DFT-HSE06 run on TiWO₅ in I4mm, at 10 GPa finished: calculated E_gap = 2.10 eV
SCAN run on SnGeSi₂O₈ in Cmmm, +1.6% biaxial strain in the (001) plane, other dimensions held finished: calculated E_gap = 2.44 eV
GW (G₀W₀@PBE) run on CuAu-ordered Ga₂PAs, +1% uniaxial strain along [001] finished: calculated E_gap = 1.61 eV [lab value: unstrained Ga2PAs (alloy, F-43m): band gap 2.0 eV (300 K)]
DFT (LDA) run on SrCo₂ in Fd3̄m, on the lattice of SrRh2 finished: calculated E_gap = 0.00 eV
rSCAN run on GeSiCSn in R3m, +1% uniaxial strain along [0001] finished: calculated E_gap = 0.00 eV
GFN1-xTB (tight binding) run on WMoS4 in P-6m2, +1.2% biaxial strain in the (0001) plane (remark: doubtful: it relaxed to a cell whose proportions differ from the given one's by over 8%) finished: calculated E_gap = 0.70 eV [lab value: unstrained WMoS4 (alloy, P63/mmc): band gap 1.4 eV (photoluminescence at ambient conditions)]
DFT (LDA) run on ScSbSeTe₂, two-dimensional structure finished: calculated E_gap = 0.90 eV
DFT-HSE06 run on AuTlI4 in P21/c, +1.5% biaxial strain in the (001) plane finished: calculated E_gap = 0.74 eV